First-principles data

Crystal	Space group	Case	Method	Remark	Theoretical energy gap [eV]	lab value
BiAlO3	Cm	-	r2SCANh+SOC	-	3.07	-
ZrSn2S5Se	P3m1	-	rVV10	-	0.59	-
NaZnAs	P63mc	-	QSGW	doubtful: the step to a band edge, which was taken from another method's bands, may not hold here	1.15	-
AlN (aluminum nitride)	P42/mnm	-	DD-RSH-CAM	-	6.03	AlN (wurtzite, P63mc): band gap 6.2 eV (298 K)
KScSe2	R-3m	-	PBEsol	-	1.25	-
Sr3S2Te	P-3m1	-	PBEsol	-	1.37	-
CaCu5	F-43m	fixed LaCu5 cell	HSE06	-	0.00	-
KLiTlSb	R3m	fixed RbLiTlSb cell	WC	-	0.28	-
SrPdO3	C2/m	-1% biaxial strain in the (010) plane	r2SCAN+D3(BJ)	-	1.75	-
BaAuZnGa2	I-4m2	-	PBEsol	-	0.00	-
RaMgPH	P3m1	+0.5% (0001) biaxial strain	HSE06	-	2.66	-
Cs4ZnP2	R-3m	-0.8% (0001) biaxial strain	HSE06	-	1.53	-
PtRh5	P-62m	-	optB88-vdW	-	0.00	-
La8AgAuAl2	I4/mmm	-	r2SCAN	-	0.00	-
half-Heusler LuPdBi	-	-	HSE06	-	0.00	-
InGaS3	Cmc21	-	rVV10	-	1.27	InGaS3 (P61): band gap 2.73 eV (imaging spectroscopic ellipsometry)
Sr2CdI6	P-31m	-	PBEsol+D3(BJ)	-	2.46	-
CuRh3Al4	Pmmm	-	optB88-vdW	-	0.00	-
Rb2PdF3Cl	Amm2	+4.5% shear strain between [001] and [010]	ωB97X	-	8.99	-
Mg2Pb3S3Se2	R-3m	+2% (10-10) biaxial strain	HSE06	-	0.90	-
SrZnGa2O5	C2	-	DD-PBE0	-	4.27	-
LiMg	P-6m2	-	r2SCAN	-	0.00	-
ScInAl2N4	P-4m2	+1.6% biaxial strain in the (001) plane	HSE06	-	3.12	-
RbHgBiBr6	P312	-	LAK	-	2.95	-